First-principles data

Formula & Symmetry & measured & Theory & Remark & Result \\
\hline
C20H16Br2 & P-1 & - & r2SCAN+rVV10 & - & elastic constant C11 13.8 GPa; elastic constant C12 8.7 GPa; elastic constant C13 7.4 GPa; elastic constant C22 19.0 GPa; elastic constant C23 7.5 GPa; elastic constant C33 31.4 GPa \\
GdB2C2 & P4/mbm & - & r2SCAN & - & elastic constant C11 506 GPa; elastic constant C12 202 GPa; elastic constant C13 46.6 GPa; elastic constant C33 222 GPa; elastic constant C44 95.1 GPa; elastic constant C66 190 GPa \\
C4H10CaN2O5 & P-1 & - & r2SCAN+rVV10 & - & elastic constant C24 7.0 GPa; elastic constant C25 -0.4 GPa; elastic constant C26 8.5 GPa; elastic constant C34 -1.6 GPa; elastic constant C35 1.8 GPa; elastic constant C36 3.5 GPa \\
Zr3GaCN & P-3m1 & - & r2SCAN & - & elastic constant C11 321 GPa; elastic constant C12 91.0 GPa; elastic constant C13 99.5 GPa; elastic constant C33 274 GPa; elastic constant C44 111 GPa; elastic constant C14 5.2 GPa \\
Pd6InTe2 & P-62m & - & r2SCAN & - & elastic constant C11 166 GPa; elastic constant C12 126 GPa; elastic constant C13 116 GPa; elastic constant C33 120 GPa; elastic constant C44 18.2 GPa \\
MnTa2S6 & P-1 & - & r2SCAN+rVV10 & - & elastic constant C24 -7.0 GPa; elastic constant C25 0.7 GPa; elastic constant C26 -0.1 GPa; elastic constant C34 -23.0 GPa; elastic constant C35 0.1 GPa; elastic constant C36 -0.6 GPa \\
SnP2S6 & R3 & - & r2SCAN+rVV10 & - & elastic constant C11 86.8 GPa; elastic constant C12 20.4 GPa; elastic constant C13 2.3 GPa; elastic constant C33 31.9 GPa; elastic constant C44 7.3 GPa; elastic constant C14 -0.4 GPa \\
Ag6TaF12 & R-3 & - & r2SCAN & - & elastic constant C15 -0.1 GPa \\
Mg5Rh6In & Immm & - & r2SCAN & - & elastic constant C44 83.4 GPa; elastic constant C55 53.1 GPa; elastic constant C66 83.4 GPa \\
Nb6VRu & I4/mmm & - & r2SCAN & - & elastic constant C11 255 GPa; elastic constant C12 162 GPa; elastic constant C13 134 GPa; elastic constant C33 303 GPa; elastic constant C44 49.4 GPa; elastic constant C66 88.4 GPa \\
ScMg4Pt5 & P4/mmm & - & r2SCAN & elastically unstable & elastic constant C11 143 GPa; elastic constant C12 155 GPa; elastic constant C13 99.3 GPa; elastic constant C33 239 GPa; elastic constant C44 68.4 GPa; elastic constant C66 87.4 GPa \\
CuSbSe & Pmn21 & - & r2SCAN & - & elastic constant C11 92.3 GPa; elastic constant C12 55.0 GPa; elastic constant C13 58.0 GPa; elastic constant C22 113 GPa; elastic constant C23 66.7 GPa; elastic constant C33 93.8 GPa \\
Ba3CaPt2 & C2/m & - & r2SCAN+rVV10 & - & elastic constant C44 7.7 GPa; elastic constant C55 7.3 GPa; elastic constant C66 9.8 GPa; elastic constant C15 3.6 GPa; elastic constant C25 2.2 GPa; elastic constant C35 7.0 GPa \\
SrB2Se6 & Cmce & - & r2SCAN+rVV10 & - & elastic constant C11 48.1 GPa; elastic constant C12 37.4 GPa; elastic constant C13 22.9 GPa; elastic constant C22 63.7 GPa; elastic constant C23 11.5 GPa; elastic constant C33 33.2 GPa \\
Ti2Nb8Mo & C2/m & - & r2SCAN & - & elastic constant C11 223 GPa; elastic constant C12 145 GPa; elastic constant C13 130 GPa; elastic constant C22 227 GPa; elastic constant C23 139 GPa; elastic constant C33 237 GPa \\
TiNi5Si & P4/mmm & - & r2SCAN & - & elastic constant C11 290 GPa; elastic constant C12 157 GPa; elastic constant C13 157 GPa; elastic constant C33 287 GPa; elastic constant C44 108 GPa; elastic constant C66 104 GPa \\
Ni3CrSe2S2 & Cmm2 & - & r2SCAN & - & elastic constant C11 70.9 GPa; elastic constant C12 45.5 GPa; elastic constant C13 22.5 GPa; elastic constant C22 87.3 GPa; elastic constant C23 28.5 GPa; elastic constant C33 99.1 GPa \\
Ti4Fe8GeSi3 & R-3m & - & r2SCAN & - & elastic constant C11 465 GPa; elastic constant C12 136 GPa; elastic constant C13 138 GPa; elastic constant C33 462 GPa; elastic constant C44 168 GPa; elastic constant C14 -3.2 GPa \\
Ca2HfZrAs4 & P2/m & - & r2SCAN & - & elastic constant C46 19.4 GPa \\
rubidium tetrabromozincate & P21/c & - & r2SCAN+rVV10 & - & elastic constant C11 20.7 GPa; elastic constant C12 11.0 GPa; elastic constant C13 11.7 GPa; elastic constant C22 31.2 GPa; elastic constant C23 10.7 GPa; elastic constant C33 21.9 GPa \\
LaAsS3 & P21/m & - & r2SCAN & elastically unstable & elastic constant C44 -6.2 GPa; elastic constant C55 33.0 GPa; elastic constant C66 24.9 GPa; elastic constant C15 8.8 GPa; elastic constant C25 10.6 GPa; elastic constant C35 8.9 GPa \\
Sr2SiSe2S2 & P21/m & - & r2SCAN+rVV10 & - & elastic constant C11 72.2 GPa; elastic constant C12 22.5 GPa; elastic constant C13 29.5 GPa; elastic constant C22 75.4 GPa; elastic constant C23 20.7 GPa; elastic constant C33 71.6 GPa \\
YLF & I41/a & C11 121 GPa (single crystal), C12 60.9 GPa (single crystal), C13 52.6 GPa (ultrasonic), C33 156 GPa (ultrasonic), C44 40.9 GPa (single crystal), C66 17.7 GPa (tetragonal, single crystal, 298 K) & r2SCAN & - & elastic constant C11 126 GPa; elastic constant C12 57.2 GPa; elastic constant C13 64.9 GPa; elastic constant C33 171 GPa; elastic constant C44 40.9 GPa; elastic constant C66 23.5 GPa \\
bismuth telluride & C2/m & - & r2SCAN+rVV10 & - & elastic constant C44 30.9 GPa; elastic constant C55 14.7 GPa; elastic constant C66 5.6 GPa; elastic constant C15 -9.5 GPa; elastic constant C25 7.4 GPa; elastic constant C35 -1.0 GPa \\
Ba5GaI5 & C2/m & - & r2SCAN+rVV10 & - & elastic constant C11 18.8 GPa; elastic constant C12 5.0 GPa; elastic constant C13 6.2 GPa; elastic constant C22 55.1 GPa; elastic constant C23 3.8 GPa; elastic constant C33 31.3 GPa \\
Ca3LaRh & C2/m & - & r2SCAN & - & elastic constant C11 48.2 GPa; elastic constant C12 13.8 GPa; elastic constant C13 16.6 GPa; elastic constant C22 39.8 GPa; elastic constant C23 17.1 GPa; elastic constant C33 45.0 GPa \\
La4ZnSi3 & Pmm2 & - & r2SCAN & - & elastic constant C11 117 GPa; elastic constant C12 41.7 GPa; elastic constant C13 28.4 GPa; elastic constant C22 105 GPa; elastic constant C23 46.8 GPa; elastic constant C33 103 GPa \\
MnAl3 & I4/mmm & - & r2SCAN & - & elastic constant C11 148 GPa; elastic constant C12 69.7 GPa; elastic constant C13 58.4 GPa; elastic constant C33 162 GPa; elastic constant C44 79.6 GPa; elastic constant C66 91.1 GPa \\
BaSc2Bi2O & P4/mmm & - & r2SCAN+rVV10 & - & elastic constant C11 129 GPa; elastic constant C12 48.6 GPa; elastic constant C13 33.0 GPa; elastic constant C33 71.1 GPa; elastic constant C44 30.5 GPa; elastic constant C66 59.6 GPa \\
BaAc2BeS5 & I4/mcm & - & r2SCAN & - & elastic constant C11 107 GPa; elastic constant C12 41.2 GPa; elastic constant C13 41.3 GPa; elastic constant C33 111 GPa; elastic constant C44 42.1 GPa; elastic constant C66 42.6 GPa \\
MgSb2 & Immm & - & r2SCAN+rVV10 & - & elastic constant C44 25.1 GPa; elastic constant C55 20.5 GPa; elastic constant C66 36.1 GPa \\
YAuAl & P-62m & - & r2SCAN & - & elastic constant C11 153 GPa; elastic constant C12 60.9 GPa; elastic constant C13 86.8 GPa; elastic constant C33 137 GPa; elastic constant C44 67.1 GPa \\